- wurtzite CdS (space group P63mc): BLYP (remark: of the electrons alone, at long wavelengths) refractive index 2.52, birefringence 0.0152 [observed: refractive index 2.5 (average index), size of the birefringence 0.018 (single crystal, at 650 nm)]
- rock-salt sodium bromide (space group Fm-3m): B3LYP (remark: of the electrons alone, at long wavelengths) refractive index 1.63, birefringence 0.000 [observed: refractive index 1.642 (at 589 nm)]
- Ba3MgSb2O9 (space group P63/mmc): r2SCAN+D3 (remark: of the electrons alone, at long wavelengths) refractive index 1.92, birefringence 0.0281
- Bi2ZnB2O7 (bismuth zinc oxyborate) (space group Pba2): HSEsol (remark: of the electrons alone, at long wavelengths) refractive index 2.02, birefringence 0.0632
- hardystonite (Ca2ZnSi2O7): r2SCAN0 (remark: of the electrons alone, at long wavelengths) refractive index 1.64, birefringence 0.00770 [observed: refractive index 1.6624 (hardystonite, at 589 nm, along c)]
- rock-salt strontia: r2SCANh (remark: of the electrons alone, at long wavelengths) refractive index 1.84, birefringence 0.000 [observed: refractive index 1.802 (long-wavelength limit, n infinity)]
- B4C (space group Cm): revPBE+D3 (remark: of the electrons alone, at long wavelengths) refractive index 2.66, birefringence 0.0373 [observed: B4C (trigonal, R-3m): refractive index 3.231 (at 589 nm)]
- double perovskite Ca2InNbO6: r2SCANh (remark: of the electrons alone, at long wavelengths) refractive index 2.04, birefringence 0.0229
- cubic SrF2 (space group Fm-3m), on the r2SCAN structure: HSE06 (remark: on the structure from r²SCAN, of the electrons alone, at long wavelengths) refractive index 1.45, birefringence 0.000 [observed: refractive index 1.459 (at 300 nm)]
- 1T-zirconium(IV) sulfide: PBE0 (remark: of the electrons alone, at long wavelengths) refractive index 2.46, birefringence 0.903 [observed: refractive index 3.14 (at 589 nm, middle principal value)]
- BaTe4O9 (space group C2/c): revPBE+D3 (remark: of the electrons alone, at long wavelengths) refractive index 2.14, birefringence 0.184
- BaHo2ZnO5 (space group Pnma): r2SCAN0 (remark: of the electrons alone, at long wavelengths) refractive index 1.96, birefringence 0.0152
- orthorhombic holmium ferrite: RPBE (remark: of the electrons alone, at long wavelengths) refractive index 3.16, birefringence 0.166 [observed: size of the birefringence 0.042 (orthorhombic perovskite, at 633 nm)]
- Bi2O2Se (bismuth oxyselenide) (space group I4/mmm): HSE06+D3 (remark: of the electrons alone, at long wavelengths) refractive index 3.23, birefringence 0.401
- monoclinic dilithium carbonate: PBE0 (remark: of the electrons alone, at long wavelengths) refractive index 1.51, birefringence 0.137 [observed: refractive index 1.43 (monoclinic, at 589 nm, lower of two listed values)]
- ceria (cerium(IV) oxide) (space group Fm-3m): revPBE+D3 (remark: of the electrons alone, at long wavelengths) refractive index 2.79, birefringence 0.000 [observed: refractive index 2.42 (at 589 nm)]
- Ba2YbTaO6 (space group Fm-3m), on the r2SCAN+rVV10 structure: HSE06 (remark: on the structure from r²SCAN+rVV10, of the electrons alone, at long wavelengths) refractive index 2.03, birefringence 0.000
- scheelite-type PbWO4 (space group I41/a): HSE06+D3 (remark: D3 may have made this false; of the electrons alone, at long wavelengths) refractive index 2.10, birefringence 0.0568 [observed: refractive index 2.269 (stolzite, at 589 nm), size of the birefringence 0.08 (stolzite, at 589 nm)]
- BaNiF4 (barium nickel tetrafluoride) (space group Cmc21), at the r²SCAN equilibrium geometry: HSE06 (remark: on the structure from r²SCAN, of the electrons alone, at long wavelengths) refractive index 1.55, birefringence 0.0402
- LiIO3 (lithium iodate) (space group P63): revPBE (remark: of the electrons alone, at long wavelengths) refractive index 1.78, birefringence 0.148 [observed: refractive index 1.86 (single crystal), size of the birefringence 0.1406 (α, single crystal, at 1060 nm)]
- β-gallia (space group C2/m): PBE (remark: of the electrons alone, at long wavelengths) refractive index 2.05, birefringence 0.0314 [observed: refractive index 1.93]
- bismuthinite (bismuth trisulfide) (space group Pnma): PBE+D3 (remark: of the electrons alone, at long wavelengths) refractive index 3.86, birefringence 0.397
- montebrasite (LiAl(PO4)(OH)): revPBE+D3 (remark: of the electrons alone, at long wavelengths) refractive index 1.66, birefringence 0.0330 [observed: refractive index 1.648 (at 589 nm, greatest principal value)]
- Ag2MoO4 (silver(I) molybdate) (space group Fd-3m): r2SCAN0 (remark: of the electrons alone, at long wavelengths) refractive index 2.00, birefringence 0.000
- BiTeI (bismuth telluride iodide) (space group P3m1), at the r2SCAN+D4 geometry: r2SCAN (remark: of the electrons alone, at long wavelengths) refractive index 3.19, birefringence 0.809
- SmPO4 (samarium orthophosphate) (space group P21/c): HSE06 (remark: of the electrons alone, at long wavelengths) refractive index 1.78, birefringence 0.0651
- ZnAl2O4 spinel (space group Fd-3m): r2SCAN (remark: of the electrons alone, at long wavelengths) refractive index 1.79 [observed: refractive index 1.8 (gahnite, at 589 nm)]
- orthorhombic bismuth orthoniobate: r2SCAN (remark: of the electrons alone, at long wavelengths) refractive index 2.35, birefringence 0.0809
- B1 rubidium bromide: RPBE (remark: of the electrons alone, at long wavelengths) refractive index 1.52, birefringence 0.000 [observed: refractive index 1.6 (at 351 nm)]
- Ni3(BO3)2 (trinickel diborate) (space group Pnnm): PBE+D3 (remark: D3 may have made this false; of the electrons alone, at long wavelengths) refractive index 2.53, birefringence 0.159
- CdIn2S4 (space group Fd-3m): r2SCAN+D3 (remark: of the electrons alone, at long wavelengths) refractive index 2.52, birefringence 0.000 [observed: refractive index 2.55]
- 2H-MoSe2 (space group P63/mmc): RPBE (remark: it relaxed far from the starting structure; of the electrons alone, at long wavelengths) refractive index 3.07, birefringence 1.91 [observed: refractive index 4.22, size of the birefringence 1.44 (layered, uniaxial, at 1550 nm, optically negative, spectroscopic ellipsometry)]